DFT results

With DFT (PBEsol), we obtain for ZnWO4 (zinc tungstate) [#13] (uniaxial strain ε = +1% along [010]) a frequency of the lowest Γ-point optical mode (negative values denote imaginary frequencies) of 85.79 cm⁻¹. Calculations on NbTa2 [#139] with vdW-DF-cx yield a frequency of the lowest Γ-point optical mode (negative values denote imaginary frequencies) of 138.3 cm⁻¹. Calculations on Ni2Nb [#63] with MACE-MPA-0 (machine-learned potential) yield a frequency of the lowest Γ-point optical mode (negative values denote imaginary frequencies) of 67.09 cm⁻¹. Calculations on CdZnSSe [#8] (under an applied pressure of 1 GPa) with DFT (PBEsol) yield a frequency of the lowest Γ-point optical mode (negative values denote imaginary frequencies) of 38.33 cm⁻¹. Calculations on SnGaSb [#164] (uniaxial strain ε = +1.5% along [1-100]) with MACE-MPA-0 (machine-learned potential) yield a frequency of the lowest Γ-point optical mode (negative values denote imaginary frequencies) of 15.00 cm⁻¹. With GFN1-xTB (tight binding), we obtain for AlGa3BP5 [#160] a frequency of the lowest Γ-point optical mode (negative values denote imaginary frequencies) of 55.70 cm⁻¹. Calculations on NiIr2Ti3Si3 [#189] with MACE-MPA-0 (machine-learned potential) yield a frequency of the lowest Γ-point optical mode (negative values denote imaginary frequencies) of 66.99 cm⁻¹. Calculations on Al2InScN4 [#166] (under an applied pressure of 2.5 GPa) with DFT (PBEsol) yield a frequency of the lowest Γ-point optical mode (negative values denote imaginary frequencies) of 118.5 cm⁻¹ and a lattice thermal conductivity κ_⊥ (normal to c) at 300 K of 15.17 W/m-K. Calculations on Ac4Se3STe2 [#8] (uniaxial strain ε = +1% along [010]) with DFT (PBEsol) yield a frequency of the lowest Γ-point optical mode (negative values denote imaginary frequencies) of 39.07 cm⁻¹. With r2SCAN+rVV10, we obtain for Pt2SnTiSe8 [#10] a frequency of the lowest Γ-point optical mode (negative values denote imaginary frequencies) of -121.8 cm⁻¹. With rVV10, we obtain for HfSnS2Se2 [#156] (in the unit cell of SnPtS2Se2) a frequency of the lowest Γ-point optical mode (negative values denote imaginary frequencies) of 22.30 cm⁻¹. Calculations on BiSbV2O8 [#3] (+4.5% (100) biaxial strain) with DFT (r2SCAN) yield a frequency of the lowest Γ-point optical mode (negative values denote imaginary frequencies) of -73.08 cm⁻¹, a direction-averaged optical dielectric constant of 4.022 and a direction-averaged n(0) of 2.006. With DFT (r2SCAN), we obtain for YNbO4 (yttrium niobate) [#13] (uniaxial strain ε = +2.4% along [100]) a frequency of the lowest Γ-point optical mode (negative values denote imaginary frequencies) of 143.6 cm⁻¹. Calculations on ordered Mg0.25Cd0.75Se [#25] with DFT (PBEsol) yield a frequency of the lowest Γ-point optical mode (negative values denote imaginary frequencies) of 38.06 cm⁻¹. Calculations on MnCdTe2 [#25] with DFT (PBEsol) (remark: not the ground state) yield a frequency of the lowest Γ-point optical mode (negative values denote imaginary frequencies) of 24.96 cm⁻¹. Calculations on AlZn3Mg2 [#166] (+1.6% (0001) biaxial strain) with DFT (PBEsol) yield a frequency of the lowest Γ-point optical mode (negative values denote imaginary frequencies) of 66.06 cm⁻¹. Calculations on CuAgSb [#216] (-4.5% (001) biaxial strain) with PET-OMAD-S (machine-learned potential) yield a frequency of the lowest Γ-point optical mode (negative values denote imaginary frequencies) of 87.30 cm⁻¹. Calculations on InHgAt4 [#82] with PET-MAD-S 1.6 (machine-learned potential) (remark: doubtful: it relaxed to a cell whose proportions differ from the given one's by over 8%) yield a frequency of the lowest Γ-point optical mode (negative values denote imaginary frequencies) of 15.14 cm⁻¹. Experimentally, unstrained Si3N4 (P63/m) has a thermal conductivity of 30 W/(m K) (ceramic, hot-pressed with sintering aids) and a thermal conductivity of 69 W/(m K) (in the basal plane, 300 K). Experimentally, unstrained Si3N4 (β, P63/m) has a thermal conductivity of 180 W/(m K) (along c, from thermal diffusivity). With DFT (r2SCAN), we obtain for beta-silicon nitride [#176] (+1.5% (0001) biaxial strain) a frequency of the lowest Γ-point optical mode (negative values denote imaginary frequencies) of 193.5 cm⁻¹, an orientation-averaged phonon thermal conductivity at 300 K of 203.2 W/m-K, a lattice thermal conductivity κ_⊥ (normal to c) at 300 K of 145.2 W/m-K, a lattice thermal conductivity parallel to c (300 K) of 319.4 W/m-K and an isotopically pure lattice thermal conductivity κ_pure at 300 K, averaged over x, y and z of 213.9 W/m-K. With DFT (r2SCAN), we obtain for Zr2Ti3VO2 [Imm2] (-3.6% uniaxial strain along [010]) a frequency of the lowest Γ-point optical mode (negative values denote imaginary frequencies) of 150.2 cm⁻¹. Experiment gives unstrained NiSi2 (Fm-3m) a resistivity of 50 μΩ cm (295 K) and a resistivity of 50 μΩ cm (approximate value, silicide formed at 750 C). With DFT (r2SCAN), we obtain for CaF2-type nickel disilicide (under biaxial strain of +3.6% in the (111) plane, other dimensions fixed) a frequency of the lowest Γ-point optical mode (negative values denote imaginary frequencies) of 261.9 cm⁻¹, a basal-plane ρ_e-ph at 300 K of 11.90 μΩ-cm, a ρ_ph(300 K) along c of 12.74 μΩ-cm, an EPC constant λ of 0.304 and a conduction-electron mean free path at 300 K of 11.95 nm. Calculations on SnZrS2Se2 [#44] with PET-OMAD-S (machine-learned potential) yield a frequency of the lowest Γ-point optical mode (negative values denote imaginary frequencies) of 27.57 cm⁻¹, an orientation-averaged phonon thermal conductivity at 300 K of 1.885 W/m-K and an isotopically pure lattice thermal conductivity κ_pure at 300 K, averaged over x, y and z of 1.895 W/m-K. Calculations on HP-clinoenstatite magnesium metasilicate (under biaxial strain of -2.25% in the (001) plane, other dimensions fixed) with rigid-ion Morse (force field) yield a frequency of the lowest Γ-point optical mode (negative values denote imaginary frequencies) of 97.90 cm⁻¹. Calculations on Mo2Si3C5 [#160] (uniaxial strain ε = -1.5% along [0001]) with DFT (PBEsol) yield a frequency of the lowest Γ-point optical mode (negative values denote imaginary frequencies) of 69.90 cm⁻¹. Calculations on ordered ScGa0.5Al1.5 [#25] with MACE-MPA-0 (machine-learned potential) yield a frequency of the lowest Γ-point optical mode (negative values denote imaginary frequencies) of 88.99 cm⁻¹. Calculations on SnTi2S6 [#164] with r2SCAN+rVV10 yield a frequency of the lowest Γ-point optical mode (negative values denote imaginary frequencies) of 24.43 cm⁻¹. Calculations on PtZr6Sb2 [#189] (+1.2% (11-20) biaxial strain) with SevenNet-l3i5 (machine-learned potential) yield a frequency of the lowest Γ-point optical mode (negative values denote imaginary frequencies) of 60.36 cm⁻¹. With DFT (PBEsol), we obtain for MoNb2O8 [#1] (+0.8% (001) biaxial strain) a frequency of the lowest Γ-point optical mode (negative values denote imaginary frequencies) of 59.83 cm⁻¹, a direction-averaged optical dielectric constant of 5.329 and a direction-averaged n(0) of 2.308. With HISS, we obtain for PbIn [#123] a frequency of the lowest Γ-point optical mode (negative values denote imaginary frequencies) of 50.67 cm⁻¹. Calculations on SnCs2Cl2I2 [#139] (+1.6% (100) biaxial strain) with HISS+SOC yield a frequency of the lowest Γ-point optical mode (negative values denote imaginary frequencies) of -113.4 cm⁻¹. With DFT (r2SCAN), we obtain for Cd3BeS2Se2 [#160] (+1% (10-10) biaxial strain) a frequency of the lowest Γ-point optical mode (negative values denote imaginary frequencies) of 29.48 cm⁻¹. With hybrid DFT (HSE06), we obtain for BaSrAg2Zn2 [P-3m1] a frequency of the lowest Γ-point optical mode (negative values denote imaginary frequencies) of 58.48 cm⁻¹.